monoclinic Ba3ZnMn2O6 in C2, #5 by HSE06 → computed min. direct gap 3.06 eV, ρ_calc 5.47 g cm⁻³
soda niter (sodium nitrate) by HSE06 → computed min. direct gap 5.46 eV
monoclinic NaCrGe2S6 in C2/c, #15 by PBE → computed min. direct gap 0.75 eV
monoclinic Na4Ni3Sb2O10 in C2/m, #12 by r²SCAN+U → computed min. direct gap 2.63 eV
monoclinic K2Pb2S3 in C2/c, #15 by HSE06 → computed min. direct gap 2.47 eV
monoclinic NaSO2 in P2/c, #13 by r²SCAN+rVV10 → computed min. direct gap 2.68 eV
tetragonal NaMnSb in P4/nmm, #129 by HSE06 → computed min. direct gap 1.71 eV
cubic perovskite rubidium manganese trichloride by r²SCAN+U → computed min. direct gap 4.85 eV
tetragonal Rb4Cu2Mg5S8 in P-42m, #111 by r2SCAN → computed min. direct gap 2.23 eV
hexagonal CaEu2H6 in P-62m, #189 by r2SCAN → computed min. direct gap 0.25 eV
monoclinic cesium tetrafluoroaluminate in C2/c, #15 by PBE → computed min. direct gap 6.75 eV
PtVO4 in I41md by HSE06 → computed min. direct gap 2.37 eV
tetragonal lithium ytterbium fluoride in I4_1/a, #88 by HSE06 → computed min. direct gap 6.73 eV
orthorhombic CsSm2CuSe4 in Cmcm, #63 by PBE (remark: 4f levels left out) → computed min. direct gap 0.99 eV
tetragonal Cs2Sb in I4/m, #87 by HSE06 → computed min. direct gap 0.44 eV
AlCrO2(OH)2 in Pmc21 by PBE → computed min. direct gap 2.18 eV
Zn2BPN4 in I-4 by HSE06 → computed min. direct gap 4.84 eV
RbCdAs in P63/mmc by HSE06 → computed min. direct gap 0.41 eV
orthorhombic lithium aluminum selenide in P2_12_12_1, #19 by HSE06 → computed min. direct gap 3.96 eV; vs experimental value: LiAlSe2 (Pna21): band gap 3.6 eV (powder, optical band gap)
orthorhombic TlTiF4 in Imma, #74 by r2SCAN → computed min. direct gap 0.81 eV
orthorhombic Cs2InAsTe in Ima2, #46 by HSE06 → computed min. direct gap 1.94 eV
rhombohedral SrYb2(PO4)2 in R-3m, #166 by HSE06 → computed min. direct gap 3.44 eV
rhombohedral SrCd2I6 in R-3m, #166 by HSE06+D3 → computed min. direct gap 3.33 eV, ρ_calc 5.40 g cm⁻³, energy relative to competing phases 33 meV/atom
monoclinic K3AgCl6 in P2_1/c, #14 by HSEsol → computed min. direct gap 1.55 eV, ρ_calc 2.52 g cm⁻³, energy relative to competing phases 64 meV/atom